DFT results

formula & space group & case & functional & remark & result & experimental value \\
\hline
Cu4TeS3 & P3m1 & neutral S vacancy, S-rich & DFT-r2SCAN & - & formation enthalpy 0.4 eV & - \\
SrCd2Sb2 & P-3m1 & - & r2SCAN+rVV10 & - & G 21 GPa; Young's modulus (Y) 54 GPa & - \\
LiBaSb & P6$_{3}$/mmc & (20-21) slab & DFT-r2SCAN & may be polar & surface energy 0.6 J/m^2 & - \\
Y6Bi17CrO36 & P1 & - & DFT-r2SCAN & - & formation energy per atom -1.9 eV per atom & - \\
Ca$_{3}$Ag$_{5}$ & P-62m & - & DFT-r2SCAN & - & formation energy per atom -0.3 eV per atom & - \\
Cu$_{2}$InBSe$_{4}$ & I-42m & (001) slab & DFT-r2SCAN & - & surface energy 0.4 J/m^2 & - \\
La$_{4}$SiO$_{2}$ & Cmcm & (041) slab & DFT-r2SCAN & - & surface energy 0.8 J/m^2 & - \\
tetragonal La2CoO4 & I4/mmm & - & DFT-r2SCAN & - & volume per atom 14 Å3/atom & La2CoO4 (Cmce): volume 13.50 Å³/atom (diffraction) \\
NaLi3Nb8O22 & P1 & - & r2SCANh & - & formation energy per atom -2.8 eV per atom & - \\
K$_{2}$ThO$_{3}$ & C2/c & - & r2SCAN+rVV10 & - & formation energy per atom -2.9 eV per atom & - \\
Pa$_{2}$AuAl$_{3}$ & P6$_{3}$/mmc & - & DFT-r2SCAN & - & volume per atom 19 Å3/atom & - \\
Bi$_{3}$NbO$_{7}$ & C222$_{1}$ & - & DFT-HSE06 & - & calculated E$_{g}$ (direct) 3.19 eV; calculated electronic band gap E$_{g}$ with SOC included 2.87 eV; mass per unit volume 8.48 g/cm³; E$_{hull}$ (compound itself excluded from the hull) 22 meV/atom & - \\
Ni4B3 & Pnma & - & DFT-r2SCAN & - & formation energy per atom -0.3 eV per atom & formation enthalpy -179.1 kJ/mol (orthorhombic, 298 K) \\
In3(PO4)2 & I-43d & - & DFT-HSE06 & - & magnetic moment per atom 0.0 μB/atom & - \\
MgB$_{4}$ & Pnma & - & r2SCAN+rVV10 & - & incompressibility 166 GPa & - \\
LiCdAsO$_{4}$ & Pnma & - & r2SCAN+rVV10 & - & incompressibility 82 GPa & - \\
YSeCl & Pmmn & - & an estimate of Ce³⁺'s light (r2SCAN+U ΔSCF and a learned potential's force constants, scaled to measurement) & - & predicted energy of the 5d–4f luminescence of Ce³⁺ 2.76 eV & - \\
PdTe5 & P2/m & - & a learned potential, on slabs that it relaxed and DFT didn't & - & average surface energy of the equilibrium crystal shape from slabs relaxed with a machine-learned potential rather than DFT 0.41 J/m^2; area fraction of the dominant facet family in the Wulff shape (MLIP-relaxed slabs, no DFT relaxation) 31 %; flatness of the equilibrium crystal shape from slabs relaxed with a machine-learning potential rather than DFT 1.292; elongation of the Wulff polyhedron based on surface slabs relaxed by a machine-learned force field instead of DFT 1.01; Wulff shape sphericity (MLIP-relaxed slabs, no DFT relaxation) 0.92 & - \\
HgSbP & P3m1 & - & r2SCAN+rVV10 & - & mass per unit volume 8.17 g/cm³; E$_{hull}$ (compound itself excluded from the hull) 122 meV/atom; crystal binding energy relative to isolated atoms 2.24 eV per atom; DOS at E$_{F}$ 0.26 per eV per atom & - \\
Zr$_{2}$CuSi$_{2}$ & C2/m & (311) slab & DFT-r2SCAN & - & surface energy 2.0 J/m^2 & - \\
HoBiSe$_{3}$ & Pnma & (100) slab & r2SCAN+rVV10 & 4f levels left out & semi-local DFT ionization potential (IP) 5.56 eV; electron affinity χ from a semilocal functional 3.95 eV & - \\
Cu$_{2}$ZnSiTe$_{2}$Se$_{2}$ & Fmm2 & (112) slab & r2SCAN+rVV10 & - & surface energy 0.5 J/m^2 & - \\
CePdAs & P63/mmc & (10-12) surface & DFT-r2SCAN & on (10−12), C next to Ce and Pd, O to Ce & ΔE‡_diss(CO$_{2}$*, r²SCAN) 0.74 eV & - \\
clinopyroxene SrCoGe$_{2}$O$_{6}$ & - & (13-1) slab & DFT-r2SCAN & perhaps lowered by a distortion & surface energy 0.8 J/m^2 & - \\